Simulation summary

At the PBEsol level, a neutral Ir-on-Al antisite defect (Ir_Al) in Ir₆InAl (space group P4/mmm, #123) (vs. pure elements, 32 atoms/cell) shows a formation enthalpy of 0.6 eV.

At the r2SCAN level, a TiNiGa(101̄0) slab (space group P6̄2m, #189) (film 11.6 angstroms in thickness) shows a γ_surf of 2.4 J m-2.

At the PET-OMat-S (machine-learned potential) level, SrScAgTe₃ (space group P2₁/m, #11) shows a bulk modulus K of 34 GPa.

According to HSE06, a neutral vacancy on the W sublattice (V_W) in HfNb₂WN₄ (space group P6̄m2, #187) (vs. pure elements, 32 atoms/cell) (remark: doubtful: it includes the strain energy of another functional's geometry) has a formation enthalpy of -1.0 eV.

According to HSE06, CaCu₂SiSe₃Te (space group Cm, #8) has an electron effective mass of 0.20 mₑ.

According to r2SCAN, a neutral Cd-on-Te antisite defect (Cd_Te) (next to 6 Pb) in Pb₂CdSeTe₂ (space group P3m1, #156) (vs. pure elements, 24 atoms/cell) has a formation enthalpy of 2.4 eV.

At the r2SCAN level, the (10-10) surface of CsK2At3 (space group P-3m1) (9.0 Å film) shows an ionisation energy of 4.7 eV.

According to PBEsol, Sc₄IrCu₂Zn (space group R3̄m, #166) has a bulk modulus K of 109 GPa.

According to r2SCAN, a neutral Tl self-interstitial (Tlᵢ) in Na₂AgTlF₆ (space group R3, #146) (30 atoms/cell) (remark: doubtful) has a total spin moment per cell of 0.125 Bohr magnetons and a largest atomic spin magnetic moment of 0.037 Bohr magnetons.

At the rigid-ion Morse (force field) level, SnSi₃O₈ (space group P4̄m2, #115) shows a volume of 20 Å^3/atom.

At the PBEsol level, an Y₂Pt₆Al(001) slab (space group C2/m, #12) (film 6.0 angstroms in thickness) shows a work function φ of 4.7 eV.

At the rMS-RPBEl level, AgHg2AlSe4 (space group I-42m) (remark: doubtful: it includes the strain energy of another functional's geometry) shows a formation energy from the elements of -0.4 eV per atom.

At the v2-sregTM level, MgYSc (space group P4/nmm, #129) shows a density of states within about 0.2 eV of the Fermi energy of 1.285 states/eV per atom.

At the HSE06 level, Mg₃ZnSi₄N₈ (space group C2, #5) shows a volumetric mass density of 3.603 g/cm^3, a mean nearest-neighbour distance of 1.825 angstrom, a unit-cell edge length a of 6.427 angstrom, a unit cell dimension b of 8.095 angstrom, a c of 6.426 angstrom and a lattice angle β of the conventional cell of 90.00 degrees.

According to HSE06, Br replacing B (Br_B) in CuAl2-type dichromium boride (substitution level 1/8) has an energy of substitution of 6.8 eV.

At the r2SCAN level, a neutral vacancy on the Th sublattice (V_Th) in Na₂ThAs₂ (space group P3̄m1, #164) (vs. pure elements, 45 atoms/cell) shows a formation enthalpy of 8.1 eV.

According to HSE06, a (010)-oriented surface of LiCN (lithium cyanide) (space group Pnma, #62) (film 9.1 angstroms in thickness) has a γ_surf of 0.1 J m-2.

At the LDA level, the (010) surface of FeSb2 (space group Pnnm) (16.1 Å film) (remark: doubtful) shows a density of states within about 0.2 eV of the Fermi energy of 0.660 states/eV per atom.

According to HSEsol, Mg2CoAs2O8 (space group P-1) has a largest atomic spin magnetic moment of 2.710 Bohr magnetons.

According to HSE06, a Ti₃InN(010) slab (space group C2/m, #12) (film 4.1 angstroms in thickness) has a work function φ of 3.6 eV.

Measurements on BaIr2B2 (I4/mmm) find a = 3.935 Å. According to r2SCAN, BaIr₂B₂ (space group I4/mmm, #139) has a unit-cell edge length a of 3.944 angstrom, a c of 11.45 angstrom, a volumetric mass density of 10.13 g/cm^3, a mean nearest-neighbour distance of 2.391 angstrom and a minimum distance between any two atoms of 2.119 angstrom.

According to r2SCAN, a SrAg₂Te₂(001) slab (space group C2/c, #15) (film 13.5 angstroms in thickness) has a computed E_gap of 1.3 eV.

According to SevenNet-l3i5 (machine-learned potential), K₂HfH₄F₂ (space group Amm2, #38) (remark: doubtful: the cell and its end members may not have kept one structure) has an E_mix (ref. K₂HfH₆ and K₂HfF₆, both P6̄2m) of 30.85 meV per atom.

At the PBEsol level, a (112̄0) slab of LiCrSe₂ (~7 Å slab cut parallel to {110} of the cubic parent structure, with Na occupying the outermost Li sites) shows a magnetic moment of 0.8 μB/atom.